Computed values

When tetragonal NiRh$_{2}$MgC (P4/mmm) is calculated with MACE-MPA-0 (machine-learned potential), the volume is 12.4 Å³ per atom.
When monoclinic CdMg$_{3}$O$_{4}$ (C2/m) is calculated with PBEsol, the static dielectric constant is 13.8.
We ran PBEsol on monoclinic Bi$_{2}$MgS$_{6}$ (C2/m) and found that its formation energy is -0.41 eV per atom.
When tetragonal CHN (at 6 GPa) is calculated with vdW-DF-C09, the lowest optical phonon at the zone centre (negative if imaginary) is 334.1 cm⁻¹.
When In4N2PBi (P3m1) is calculated with r2SCAN, the density is 6.641 g/cm³, the mean distance to the nearest neighbour is 2.372 Å, the lattice constant a is 3.583 Å, the lattice constant c is 16.36 Å and the mean distance from the Bi site to its 4 nearest neighbours is 3.424 Å.
We ran TASK on rhombohedral Cd$_{5}$MgTe$_{6}$ (R3) and found that its calculated band gap is 2.31 eV.
We ran PBEsol on tetragonal LiZr$_{5}$ (P4/mmm) and found that its volume is 21.5 Å³ per atom.
When tetragonal Pd$_{3}$V$_{2}$Nb (P4/mmm) is calculated with PBEsol (remark: without LO-TO splitting), the highest zone-center phonon frequency is 276 cm⁻¹.
We ran r2SCAN on hexagonal In$_{3}$Ti$_{4}$ (P6/mmm) and found that its lowest optical phonon at the zone centre (negative if imaginary) is 60.51 cm⁻¹.
When tetragonal HgZn$_{4}$O$_{5}$ (I4/m) is calculated with mBEEF, the formation energy is -1.12 eV per atom.
When orthorhombic Ga$_{4}$InP$_{3}$As$_{2}$ (Imm2) is calculated with GFN1-xTB (tight binding), the volume is 23.3 Å³ per atom.
We ran HSEsol on hexagonal Ca$_{3}$BAsO$_{3}$ (P6$_{3}$/mmc) and found that its calculated band gap is 2.94 eV.
We ran PBEsol on RbMoSeO6 (P312) (+2% uniaxial strain along [11-20]) and found that its density of states within about 0.2 eV of the Fermi level is 0.194 states/eV per atom, its energy relative to the unstrained cell is 1.888 meV/atom and its uniaxial stress, positive in tension is 2.178 GPa.
We ran MACE-MPA-0 (machine-learned potential) on cubic GaNiPdTi (F$\bar{4}$3m) (on the lattice of TiPdNiAl) (remark: without LO-TO splitting) and found that its highest zone-center phonon frequency is 189 cm⁻¹.
We ran OFR2 on tetragonal Cu$_{7}$Ag (P4/mmm) and found that its formation energy is 0.05 eV per atom.
We ran HSE06 on monoclinic Cd$_{4}$SSe$_{3}$ (Pm) (-0.8% biaxial strain in the (001) plane) and found that its lattice constant a is 6.954 Å, its lattice constant b is 4.266 Å, its lattice constant c is 7.517 Å, its density is 5.351 g/cm³, its mean distance to the nearest neighbour is 2.599 Å and its shortest distance from S to its first shell of neighbours is 2.550 Å.
We ran MGGAC on orthorhombic PtVSi (Pnma) (remark: not the ground state) and found that its net magnetic moment is 0.43 μB per atom.
We ran HSE06+D3(BJ) on trigonal Sn$_{2}$HfS$_{5}$Se (P3m1) and found that its mean electron effective mass is 0.51 electron masses.
We ran SCAN on zinc-blende HgSe (F$\bar{4}$3m) (-1% biaxial strain in the (110) plane) and found that its energy relative to the unstrained cell is 1.350 meV/atom and its mean in-plane stress, positive in tension is -0.735 GPa.
We ran PET-MAD-S 1.6+D3(BJ) (machine-learned potential) on hexagonal SnGaK (P6$_{3}$/mmc) (remark: without LO-TO splitting) and found that its highest zone-center phonon frequency is 235 cm⁻¹.
When TaNi2Al (Fm-3m) is calculated with WC, the density of states within about 0.2 eV of the Fermi level is 0.583 states/eV per atom and the mean Fermi velocity is 3.646 10⁵ m/s.
We ran PBEsol on tetragonal TlMgKF$_{4}$ (I4mm) and found that its elastic Debye temperature is 254.6 K.
We ran HSE06 on 4H-Ge and found that its calculated smallest direct gap is 0.547 eV.
When tetragonal Zn$_{3}$CdO$_{4}$ (P$\bar{4}$m2) is calculated with r2SCAN, the density is 6.047 g/cm³, the mean distance to the nearest neighbour is 2.003 Å, the lattice constant a is 3.290 Å, the lattice constant c is 9.454 Å and the mean distance from the O site to its 4 nearest neighbours is 2.029 Å.
When Y2ZrP3 (I4/mmm) is calculated with PBEsol, the density of states within about 0.2 eV of the Fermi level is 0.260 states/eV per atom, the shear modulus (Hill average) is 72.25 GPa, the Young's modulus (Hill average) is 177.3 GPa, the elastic constant C11 is 197.2 GPa, the elastic constant C12 is 97.36 GPa and the elastic constant C13 is 27.82 GPa.
When cubic V$_{2}$RbCsP$_{4}$ (F$\bar{4}$3m) is calculated with PET-MAD-S 1.6 (machine-learned potential), the formation energy is -0.37 eV per atom.
When monoclinic Ca$_{5}$SeS$_{3}$Te (Cm) is calculated with LMBJ, the hole mass (harmonic mean over directions) is 0.629 m_e.
We ran SOGGA11 on tetragonal GaBaLiSb$_{2}$ (I$\bar{4}$m2) and found that its volume is 28.2 Å³ per atom.
When tetragonal MnRb$_{2}$Br$_{4}$ (I4/mmm) is calculated with MACE-MPA-0 (machine-learned potential) (remark: not the ground state), the formation energy is -1.51 eV per atom.
We ran r2SCAN+rVV10 on gamma′-AlNi$_{3}$ (Pm$\bar{3}$m) (+1.2% biaxial strain in the (110) plane) and found that its density of states within about 0.2 eV of the Fermi level is 0.592 states/eV per atom, its mean Fermi velocity is 3.059 10⁵ m/s, its spin polarisation near the Fermi level is -63.64 % and its largest spin moment on one atom is 0.333 μB. In experiments on unstrained AlNi3 (cubic Cu3Au type (L1_2), Pm-3m), the ordered moment is 0.075 μB (for Ni, magnetisation).
We ran PBEsol on cubic In$_{4}$ZrY (F$\bar{4}$3m) (remark: without LO-TO splitting) and found that its highest zone-center phonon frequency is 245 cm⁻¹.
When monoclinic SnSr$_{2}$O$_{4}$ (P2$_{1}$/m) (at 4 GPa) is calculated with evGW0@r2SCAN, the calculated smallest direct gap is 4.919 eV. In experiments on SnSr2O4 (Cmce) at ambient pressure, the optical gap is 4.6 eV (roughly, at an unstated temperature, by optical absorption).